DFT results

[r²SCAN+rVV10] CaSc2Te4 in C2/m: volume = 31 Å³/atom
[DFT (r2SCAN)] Sc5Si3 in P6_3/mcm: volume = 20 Å³/atom
[DFT (r2SCAN)] Ti3In in I4/mmm, spin polarization neglected: volume = 18 Å³/atom
[r²SCAN+rVV10] Li2SrBi2 in P4/nmm: volume = 27 Å³/atom
[DFT (r2SCAN)] Ba3Cr2Se6 in R-3c: volume = 27 Å³/atom
[DFT (r2SCAN)] ZnGa2SnP4 in I-42m: volume = 21 Å³/atom
[DFT (r2SCAN)] Fe8Rh in I4/mmm: volume = 12 Å³/atom
[DFT (r2SCAN)] Y4Ni3Al16 in P4/mmm: volume = 17 Å³/atom
[DFT (PBEsol)] Co2Ni4Cu in R-3m: volume = 10 Å³/atom
[DFT (r2SCAN)] Mn7InN2 in P4/mmm: volume = 13 Å³/atom
[DFT (r2SCAN)] eta-Ti4Zn2N: volume = 14 Å³/atom
[DFT (r2SCAN)] Ba3SnO5 in I4/mcm: volume = 18 Å³/atom
[DFT (PBEsol)] Au3In in Pmmn: volume = 18 Å³/atom; vs measured: volume = 17.98 Å³/atom (diffraction)
[DFT (r2SCAN)] Rh4ZnSi2 in I4/mmm: volume = 13 Å³/atom
[DFT (r2SCAN)] Nb6InC4 in Cmcm: volume = 14 Å³/atom
[r²SCAN+rVV10] Tl2BeCl4 in Pnma: volume = 26 Å³/atom
[r²SCAN+rVV10] FeTa4S8 in P6_3/mmc: volume = 18 Å³/atom
[DFT (r2SCAN)] ordered Ba0.2Sr0.8O in C2/m: volume = 18 Å³/atom
[DFT (r2SCAN)] Hf2Fe3Al in R-3m: volume = 15 Å³/atom
[r²SCAN+rVV10] CsPd2Sb in Pmmn: volume = 29 Å³/atom
[rev-vdW-DF2] LuBiTe3 in R3m: volume = 34 Å³/atom
[r²SCAN+rVV10] Ga4GeSb2Te in I-42m: volume = 27 Å³/atom
[r²SCAN+rVV10] Sc3HfO in Pm-3m, spin polarization neglected: volume = 18 Å³/atom
[r²SCAN+rVV10] chalcopyrite magnesium silicon phosphide in I-42d: volume = 21 Å³/atom; vs measured: volume = 20.65 Å³/atom (diffraction)